| formula | symmetry | system | theory | formation energy from the elements [eV per atom] | experimental value |
|---|---|---|---|---|---|
| Ti3Ag2ZnGa6 | P4/mmm | - | r2SCAN+rVV10 | -0.34 | - |
| W₂Al | P4/nmm | - | r2SCAN | -0.06 | - |
| Dy₃CdO₂(BH₄)₂Br₃F₂ | P3 | - | r2SCAN+rVV10 | -1.64 | - |
| ZrNb3N5 | Cm | - | r2SCAN | -1.36 | - |
| B2 NiGa | Pm-3m | - | r2SCAN | -0.36 | formation enthalpy = -89.7 kJ/mol, or -0.465 eV per atom (give or take 0.02, by high-temperature direct synthesis calorimetry) |
| LiAgAl₂Se₄ | I-4 | - | r2SCAN+rVV10 | -0.98 | - |
| Y₂Ru₃Si₃ | P4/nmm | - | r2SCAN | -0.94 | - |
| silicon(IV) oxide | I4₁/amd | - | r2SCAN | -2.80 | SiO2 (alpha, P3121): formation enthalpy = -910.94 kJ/mol (298 K) |
| TiOsCl₆ | Fdd2 | - | r2SCAN+U | -1.19 | - |
| Mg2CdTe3 | Pnnm | - | r2SCAN+rVV10 | -0.84 | - |
| silicon dicarbodiimide | Pn-3m | - | HSE06 | -0.16 | - |
| Al₂Te₅ | C2/m | - | r2SCAN+rVV10 | -0.38 | - |
| KSr₂(CN₂)₂ | P3m1 | - | r2SCAN+rVV10 | -0.76 | - |
| Au5Zn | R32 | - | r2SCAN | -0.07 | - |
| Sn₂GeO₄ | P4₂/mbc | - | r2SCAN | -1.54 | - |
| Zr9N11 | Cm | no spin | r2SCAN | -1.74 | - |